Q: What does r2SCAN give for α-Ga2O3 ((0001) in-plane biaxial strain of +2.4%)?
A: The lattice parameter a is 5.106 Å, the unit-cell parameter c is 13.21 Å, the calculated density is 6.261 g cm⁻³, the average distance from each atom to its closest neighbor is 1.951 Å, the d_min(Ga–first shell) is 1.951 Å and the distance from Ga to its farthest first-shell neighbor is 2.095 Å.
As measured, unstrained Ga2O3 (alpha, R-3c) has a density of 6.44 g/cm³. As measured, unstrained Ga2O3 (corundum, R-3c) has a = 4.982, c = 13.439 Å.

Task: estimate the rVV10 result for ReVS2Se2 (#156) (pressure: 1.5 GPa).
Answer: N(E) within ~0.2 eV of E_F 0.856 states/eV per atom

Q: What does PBE give for chalcopyrite CdSiAs2 (I-42d) (+3% biaxial strain in the (001) plane)?
A: The lattice parameter a is 6.159 Å, the unit-cell parameter c is 10.68 Å, the calculated density is 4.761 g cm⁻³, the average distance from each atom to its closest neighbor is 2.485 Å, the d_min(As–first shell) is 2.408 Å and the distance from As to its farthest first-shell neighbor is 2.717 Å.
Measurements on unstrained CdSiAs2 (chalcopyrite, I-42d) find a = 5.884, c = 10.882 Å (298 K) and a density of 5.117 g/cm³ (X-ray).

Task: estimate the LDA result for niobium oxide (Nb2O5) (#55) ((010) in-plane biaxial strain of +1.5%).
Answer: calculated minimum direct band gap 2.404 eV
As measured, unstrained Nb2O5 (orthorhombic, Pbam) has a band gap of 3.5 eV.

Q: What does LDA give for YIr5 intermetallic (#191)?
A: The N(E) within ~0.2 eV of E_F is 1.280 states/eV per atom.

Q: What does PW91 give for sodium copper selenide (NaCu4Se3) (#123)?
A: The N(E) within ~0.2 eV of E_F is 0.371 states/eV per atom.

Task: estimate the PBEsol result for ScZn3 (P63/mmc).
Answer: mean atomic volume 15.7 Å³/atom

Q: What does GLLB-SC give for cadmium mercury zinc sulfide (CdHgZn2S4) (#156)?
A: The hole effective mass (harmonic mean over directions) is 0.441 m_e.

Q: What does AM05+SOC give for body-centered tetragonal In?
A: The N(E) within ~0.2 eV of E_F is 0.458 states/eV per atom and the ⟨v_F⟩ is 14.63 10⁵ m/s.

Task: estimate the HSE06@PBE result for tungsten molybdenum sulfide (WMo3S8) (#187).
Answer: calculated minimum direct band gap 2.097 eV

Task: estimate the PBEsol result for FeCoPt intermetallic (#44) (uniaxial strain ε = +2% along [010]).
Answer: lattice parameter a 2.616 Å, b-axis lattice constant 3.639 Å, unit-cell parameter c 7.863 Å, calculated density 13.74 g cm⁻³, average distance from each atom to its closest neighbor 2.566 Å and d_min(Pt–first shell) 2.578 Å

Task: estimate the GW (G0W0 from PBE) result for wurtzite ZnS (P63mc) (-0.5% biaxial strain in the (0001) plane).
Answer: calculated band gap 3.23 eV
When unstrained ZnS (2H, P63mc) is measured, the band gap is 3.91 eV (2 K, gap at Gamma).

Task: estimate the r2SCAN result for LiI (Fm-3m).
Answer: calculated band gap 5.08 eV
Measurements on LiI (Fm-3m) find a band gap of 6.0 eV.

Task: estimate the GFN1-xTB (tight binding) result for GeSi2N4 (#9) (uniaxial strain ε = +1% along [010]).
Answer: electron effective mass m* 0.68 m_e

Task: estimate the PBE result for Ge3SiO8 (#5) ((010) in-plane biaxial strain of +0.8%).
Answer: distance from Si to its farthest first-shell neighbor 1.637 Å and lattice strain Δd/d_0 of the (010) planes -0.364 %

Q: What does r2SCAN give for tungsten rhenium oxide (WReO6) (#51) (uniaxial strain ε = +2% along [100])?
A: The N(E) within ~0.4 eV of E_F is 0.133 states/eV per atom.

Q: What does r2SCAN give for CaZn5 intermetallic (#191)?
A: The N(E) within ~0.2 eV of E_F is 0.319 states/eV per atom.

Task: estimate the MACE-MPA-0 (machine-learned potential) result for GeSiO4 (#65) (uniaxial strain ε = -1.2% along [001]) (remark: without LO-TO splitting).
Answer: ω_max(Γ) 863 1/cm

Task: estimate the PBE result for Na2Ti2Sb2O (I4/mmm) (+1.2% biaxial strain in the (001) plane).
Answer: magnetic moment 0.07 Bohr magnetons per atom

Q: What does PBEsol give for zirconium titanium oxide (ZrTiO4) (#12) (under biaxial strain of +1.5% in the (010) plane, other dimensions fixed)?
A: The E(ε) − E(0) is 7.386 meV per atom and the average in-plane stress (tensile positive) is 5.764 GPa.

Task: estimate the vdW-DF-cx result for Ta2VMn (P2/m).
Answer: lowest ω_opt(Γ) (< 0 if imaginary) 118.6 1/cm

Task: estimate the r2SCAN result for L12 FeNi3 (#221) (uniaxial strain ε = +0.5% along [001]).
Answer: mean atomic volume 10.9 Å³/atom
When unstrained FeNi3 (Pm-3m) is measured, the volume is 11.14 Å³/atom (diffraction).

Task: estimate the r2SCAN result for Mg2PtPd intermetallic (#225) (uniaxial strain ε = -0.5% along [111]).
Answer: N(E) within ~0.2 eV of E_F 0.347 states/eV per atom, ⟨v_F⟩ 8.154 10⁵ m/s, E(ε) − E(0) 0.236 meV per atom and uniaxial stress (tension positive) -0.954 GPa

Task: estimate the LDA result for NaGdS2 (R-3m).
Answer: calculated density 4.679 g cm⁻³, average distance from each atom to its closest neighbor 2.757 Å, lattice parameter a 3.944 Å, unit-cell parameter c 19.32 Å and average of the 6 shortest interatomic distances from the Gd site 2.725 Å
When it is measured, a = 4.009, c = 19.87 Å (α-NaFeO2 type, X-ray diffraction).

Task: estimate the PBE result for Ti3Co3GeSi2 (#174) (+2.4% strain along [1-100], no Poisson relaxation).
Answer: N(E) within ~0.2 eV of E_F 0.800 states/eV per atom

Q: What does PBE+D3(BJ) give for Al2SeS (#187) ((0001) in-plane biaxial strain of +0.75%)?
A: The lattice strain Δd/d_0 of the (0001) planes is -0.393 %.

Q: What does r2SCAN give for manganese tin oxide (Mn6SnO8) (#71)?
A: The magnetic moment is 1.18 Bohr magnetons per atom.

Q: What does rev-vdW-DF2 give for SnGe7Se8 (#8)?
A: The d_min(Sn–first shell) is 2.796 Å and the distance from Sn to its farthest first-shell neighbor is 2.814 Å.

Task: estimate the SCAN result for wurtzite GaN (#186).
Answer: mean atomic volume 11.4 Å³/atom
In the lab, GaN (P63mc) shows a volume of 11.52 Å³/atom (diffraction).

Task: estimate the PBE result for Au2AgInSn (P-6m2).
Answer: calculated band gap 0.00 eV

Task: estimate the LDA result for β-FeB (Pnma) (spins ferromagnetic).
Answer: magnetic moment 0.54 Bohr magnetons per atom
As measured, FeB (FeB type, Pnma) has a saturation moment per atom of 0.56 μB (bulk magnetic measurements).

Q: What does PBEsol give for titanium zirconium carbide (TiZrC2) (#123)?
A: The calculated density is 5.931 g cm⁻³, the average distance from each atom to its closest neighbor is 2.245 Å, the lattice parameter a is 3.189 Å, the unit-cell parameter c is 4.490 Å and the average of the 6 shortest interatomic distances from the Ti site is 2.252 Å.